DFT results

| compound | symmetry | case | theory | remark | result | measured |
|---|---|---|---|---|---|---|
| rhombohedral PbAl2SnO6 | R32 | - | GGA-PBEsol | - | energy of formation -2.10 eV/atom | - |
| tetragonal AlNbO4 | I-4m2 | - | revTPSS | doubtful | mean electron mass 0.51 m_e | - |
| AuCu3-type YIn3 | Pm-3m | - | GGA-PBEsol | - | density of states within about 0.2 eV of the Fermi level 0.470 states/eV per atom; shear modulus (Hill average) 30.38 GPa; Young's modulus (Hill average) 78.48 GPa; elastic constant C11 100.2 GPa; elastic constant C12 43.97 GPa; elastic constant C44 31.99 GPa | - |
| YSc2InN4 | I-4m2 | - | SevenNet-l3i5 (machine-learned potential) | - | elastic constant C44 105.9 GPa; Poisson's ratio (Hill average) 0.255; longitudinal speed of sound in a polycrystal 7.375 km/s; transverse speed of sound in a polycrystal 4.230 km/s; elastic Debye temperature 597.9 K | - |
| orthorhombic TaNb3N4 | Pmm2 | - | PET-MAD-S 1.6 (machine-learned potential) | doubtful: it relaxed to a cell whose proportions differ from the given one's by over 8% | energy of formation -1.15 eV/atom | - |
| orthorhombic AuAsH4 | Cmmm | 4.5 GPa | optB88-vdW | doubtful: the k-mesh, or the interpolation on it, may be too coarse | density of states within about 0.2 eV of the Fermi level 0.149 states/eV per atom | - |
| rhombohedral PbFe2ZrO6 | R3 | - | GGA-PBEsol | - | largest spin moment on one atom 3.704 μB | - |
| Sc5InN6 | P2/m | +1% uniaxial strain along [010] | GGA-PBE | - | hole mass (harmonic mean over directions) 0.457 m_e; energy relative to the unstrained cell 1.256 meV/atom; uniaxial stress, positive in tension 3.437 GPa | - |
| monoclinic Sc2YAlN4 | Cm | - | B3LYP | - | calculated band gap 1.90 eV | - |
| orthorhombic WMoO6 | Pmm2 | -0.75% axial strain in the [001] direction | GGA-PBEsol | doubtful: the gap is so narrow that the bands may be inverted | hole mass (harmonic mean over directions) 1.642 m_e | - |
| tetragonal CuAsTe2 | P-4m2 | - | GGA-PBEsol | - | energy of formation 0.11 eV/atom | - |
| orthorhombic AgAu2 | Immm | -4.5% (001) biaxial strain, out-of-plane dimension fixed | GGA-PBEsol | without LO-TO splitting | top optical phonon 188 cm-1 | - |
| tetradymite-type Sb2SeTe2 | R-3m | -0.75% biaxial strain in the (0001) plane | PBE+D3(BJ) | - | lattice constant a 4.157 Å; lattice constant c 29.55 Å; density 6.510 g/cm³; mean distance to the nearest neighbour 2.980 Å; shortest distance from Te to its first shell of neighbours 2.978 Å; longest distance from Te to its first shell of neighbours 2.978 Å | unstrained Sb2SeTe2 (rhombohedral tetradymite, R-3m): a = 4.178, c = 29.896 Å (300 K, hexagonal setting, powder XRD) |
| tetragonal Ti2Ag | I4/mmm | - | PBE+D2 | - | calculated band gap 0.00 eV | - |
| orthorhombic Pb3CdTe4 | Imma | - | r2SCAN meta-GGA | - | volume 33.3 Å³/atom | - |
| W2S3Se | - | sheet, +1.5% biaxial strain in its plane | GGA-PBEsol | doubtful | electron affinity 3.77 eV | - |
| monoclinic Pb8SeTe7 | C2/m | -1.6% axial strain in the [010] direction | GGA-PBE | - | volume 34.5 Å³/atom | - |
| tetragonal BaNdV2O5 | P4/mmm | - | GGA-PBEsol | - | lattice constant a 3.868 Å; lattice constant c 7.319 Å; density 7.027 g/cm³; mean distance to the nearest neighbour 2.092 Å | - |
| tetragonal Lu2ScTiO6 | I4/m | - | r2SCAN meta-GGA | doubtful: it includes the strain energy of another functional's geometry | energy of formation -3.40 eV/atom | - |
| rhombohedral AuAg5Cl6 | R3 | - | GGA-PBE | - | hole mass (harmonic mean over directions) 1.042 m_e | - |
| tetragonal Ni2Cu | I4/mmm | +2% (001) biaxial strain | TPSS | - | density of states within about 0.2 eV of the Fermi level 1.302 states/eV per atom; mean Fermi velocity 2.404 10⁵ m/s; spin polarisation near the Fermi level -70.26 %; largest spin moment on one atom 0.482 μB | - |
| hexagonal BeSc2P2Te | P-6m2 | - | PET-OMat-S (machine-learned potential) | - | lowest optical phonon at the zone centre (negative if imaginary) 67.18 cm⁻¹ | - |
| rhombohedral Li2TaNbO6 | R-3 | - | MS2 | - | hole mass (harmonic mean over directions) 1.820 m_e | - |
| rhombohedral CaMnO3 | R-3 | - | GGA-PBEsol | - | net moment 0.00 μB/atom | - |
| rhombohedral RuVO3 | R3c | - | GGA-PBE | - | volume 10.1 Å³/atom | - |
| rhombohedral SmCo3P7 | R-3c | - | GGA-PBE | - | lattice constant a 8.220 Å; lattice constant c 17.40 Å | - |
| smithsonite (ZnCO3) | - | 10 GPa | GGA-PBEsol | - | volume 8.7 Å³/atom | ZnCO3 (R-3c) at ambient pressure: volume 9.39 Å³/atom (diffraction) |
| tetragonal ZrOS | P4/nmm | - | HSE06 hybrid DFT | - | calculated smallest direct gap 1.630 eV | - |
| KNbO3 | Pm-3m | - | r2SCAN meta-GGA | - | volume 12.8 Å³/atom | KNbO3 (P4mm): volume 12.98 Å³/atom (diffraction) |
| orthorhombic MnCoB2 | Pmn21 | +0.8% axial strain in the [100] direction | GGA-PBE | - | net moment 0.48 μB/atom | unstrained Co0.5Mn0.5B (alloy, Pnma): saturation moment per atom 0.4245 μB (VSM) |
| orthorhombic ZrTiO4 | Cmmm | +1.5% axial strain in the [001] direction | GGA-PBE | without LO-TO splitting | top optical phonon 759 cm-1 | unstrained ZrTiO4 (alloy, Pbcn): highest zone-centre phonon 799 cm⁻¹ (Raman spectroscopy) |
| cubic BaSrHfNbO6 | F-43m | - | MACE-MPA-0 (machine-learned potential) | - | volume 14.3 Å³/atom | - |